Calculated properties

According to GW (G0W0 from PBE), CaMgFeH6 (F-43m, no. 216) ((110) biaxial strain, ε_∥ = +1.5%, ε_⊥ = 0) has a computed smallest direct gap of 2.610 eV.

At the PET-OMat-S (machine-learned potential) level, PdIn4 (C2/m, no. 12) shows a volume of 24.1 Å³/atom.

Experimentally, BiSbO4 (C2/c) has a highest zone-centre phonon of 783 cm⁻¹ (powder, Raman). At the PBE level, bismuth antimonate (Cmmm, no. 65) (remark: without LO-TO splitting) shows a highest zone-center phonon of 654 cm-1.

At the PET-MAD-S 1.6 (machine-learned potential) level, Hg2In (I4/mmm, no. 139) shows a formation energy of 0.03 eV/atom.